Calculated properties

A W-for-vanadium substitution in MnBiVO5 [P-1, #2] (substitution level 1/4) was studied in EV93 (remark: doubtful), where its theoretical largest eigenvalue gap in the neighborhood of the Fermi level equals 1.312 eV. Experimentally, undoped MnBiVO5 (P-1) has a band gap of 1.8 eV (powder, diffuse reflectance). the (010) NbVO5 surface [P2_1/m, #11] (7.4 Å slab) was studied in DFT-HSE06, where its IP equals 7.98 eV. Within DFT-r2SCAN, Pb substituting for Bi in Bi2O2Te [I4/mmm] (1 in 10) is found to have a theoretical largest eigenvalue gap in the neighborhood of the Fermi level of 0.297 eV and a theoretical occupied-unoccupied gap of 0.000 eV. The (110) surface of Fe2CoPt2Ni [P4mm] (3.7 Å film) was studied in mTASK, where its net spin moment equals 1.79 Bohr magnetons per atom. Within optB88-vdW, the (001) Ti2As surface [I4/mmm, #139] (14.1 Å slab) is found to have an electron work function of 3.07 eV. the (110) Ti5TaIn4 surface [P4/mmm, #123] (8.3 Å slab) was studied in DFT-PBEsol, where its surface energy γ equals 1.55 J/m2. Within DFT-r2SCAN, the (10-11) Ca4Au2Ge surface [R-3m, #166] (8.6 Å slab) is found to have an average distance from each atom to its closest neighbor of 2.963 Å, a film thickness measured between the outermost atomic centers of 7.380 Å and a shortest interatomic distance d_min of 2.898 Å. the (10-11) Pt2NiIn4 surface [R-3m, #166] (10.9 Å slab) was studied in BEEF-vdW (remark: doubtful: it includes the strain energy of another functional's geometry), where its surface energy γ equals 0.71 J/m2. Mo2Se3Te [Pm] was studied in r2SCAN+rVV10, where its formation enthalpy equals -0.57 eV per atom. SrNi2Sb2 [P4/nmm, #129] was studied in MS0, where its density of states within about 0.4 eV of the Fermi energy equals 0.559 states/eV per atom. Ta2MoAlN2 [P4/nmm, #129] was studied in r2SCAN+D3(BJ)-ATM+SOC, where its density of states within about 0.4 eV of the Fermi energy equals 0.294 states/eV per atom. Within DFT-r2SCAN, a neutral Bi vacancy (site 2 of 2) in CsRbMg2Bi2 [P4mm] (48-atom cell) (remark: doubtful: the moment doesn't fit the electron count, so bands are partly filled on this k-mesh) is found to have a net spin magnetization integrated over the cell of 0.514 μ_B and a max. atomic spin moment m_s of 0.030 μ_B.